Task: estimate the r2SCAN meta-GGA result for sphalerite (zinc monosulfide) (+1.6% (110) biaxial strain).
Answer: D_calc 4.051 g/cm^3, mean NN distance 2.343 Å, minimum first-shell distance around S 2.343 Å, maximum first-shell bond length around sulfur 2.357 Å and strain perpendicular to the (110) plane -1.111 %
Measurements on unstrained ZnS (sphalerite, F-43m) find a density of 4.09 g/cm³.

Task: estimate the PET-MAD-S 1.6 (machine-learned potential) result for RaAs2O6 (P-31m, trigonal).
Answer: volume per atom 14.0 Å³/atom

Task: estimate the HSE06 hybrid DFT result for ZrPdGe (P-62m).
Answer: formation enthalpy -1.04 eV atom⁻¹

Q: What does r2SCAN+rVV10 give for Mo2TiS4Se2 (P-3m1, trigonal)?
A: The K0 is 44 GPa.

Q: What does DFT (PBEsol) give for platinum monogermanide (P3m1, trigonal) (remark: without LO-TO splitting)?
A: The top zone-centre optical mode is 235 cm-1.

Q: What does DFT (PBEsol) give for InAlGa2Sb4 (I-4)?
A: The volume per atom is 30.1 Å³/atom.

Q: What does r2SCAN0+SOC give for HP-bismuth sesquioxide?
A: The volume per atom is 16.0 Å³/atom.
Experimentally, Bi2O3 (P-421c) has a volume of 16.91 Å³/atom (diffraction).

Q: What does MGGAC give for SrBa2As2 (P-3m1, trigonal) (ε_biax = +1.5% in the (0001) plane, all other strains zero)?
A: The computed energy gap is 0.94 eV.

Q: What does rSCAN give for ZnPbPAs (R3m)?
A: The D(E) averaged from about 0.2 eV below to about 0.2 eV above EF is 0.061 states/eV per atom.

Task: estimate the HSE06 hybrid DFT result for Mg4Al3GaAs4O4 (P1).
Answer: volume per atom 16.7 Å³/atom

Task: estimate the MACE-MPA-0+D3(BJ) (machine-learned potential) result for BaMg2Pb3S6 (C2/m).
Answer: volume per atom 24.0 Å³/atom

Task: estimate the PET-OMat-S (machine-learned potential) result for NiPdScMg (F-43m, cubic) (remark: without LO-TO splitting).
Answer: top zone-centre optical mode 279 cm-1

Task: estimate the HSE06 hybrid DFT result for SbSO3F (P2_1/m, monoclinic).
Answer: computed minimum direct energy gap 5.122 eV and reciprocal of the direction-averaged inverse hole effective mass 1.648 m₀

Task: estimate the HSE06 hybrid DFT result for AlGaSc2N4 (P4/mmm, tetragonal).
Answer: cell length a 3.068 Å, c lattice constant 8.709 Å, D_calc 4.915 g/cm^3, mean NN distance 2.137 Å, minimum first-shell distance around Sc 2.147 Å and maximum first-shell bond length around scandium 2.207 Å

Q: What does PET-OMAD-S (machine-learned potential) give for GaIn3N2SbP (Cm, monoclinic) (remark: without LO-TO splitting)?
A: The top zone-centre optical mode is 526 cm-1.

Task: estimate the r2SCAN meta-GGA result for Ni2Fe3 (I4/mmm, tetragonal).
Answer: volume per atom 11.3 Å³/atom

Task: estimate the DFT (PBEsol) result for V2W2O11 (R-3m).
Answer: average electron effective mass 0.60 m₀

Task: estimate the r2SCAN meta-GGA result for ordered Mg0.75Zn0.25Te (P-43m, cubic).
Answer: lowest ω_opt(Γ) (< 0 if imaginary) 57.90 cm-1, average high-frequency dielectric constant 5.566, isotropically averaged refractive index n(λ → ∞) 2.359 and refractive index difference ne − no 0.000

Q: What does HSE06 hybrid DFT give for Sr2PtZn3 (R-3m)?
A: The volume per atom is 21.8 Å³/atom.

Q: What does DFT-LDA give for AlB (R-3m, rhombohedral)?
A: The D(E) averaged from about 0.2 eV below to about 0.2 eV above EF is 0.192 states/eV per atom and the mean Fermi velocity ⟨vF⟩ is 12.94 10⁵ m/s.

Task: estimate the HSE06+D3(BJ) result for Pt2TiSe3Te3 (P3m1, trigonal).
Answer: computed energy gap 0.00 eV

Q: What does DFT (PBEsol) give for Cs2LiAuF6 (I4/mmm) (+6.75% shear strain between [110] and [001]) (remark: doubtful: two programs disagree under PBEsol)?
A: The computed minimum direct energy gap is 2.029 eV.

Q: What does r2SCAN meta-GGA give for ordered MoGe0.2Si0.8 (P4/mmm, tetragonal)?
A: The volume per atom is 14.1 Å³/atom.

Task: estimate the optPBE-vdW result for SnIn (P4/mmm, tetragonal).
Answer: ρ × λ parallel to the c axis 9.892 10⁻¹⁶ Ω m²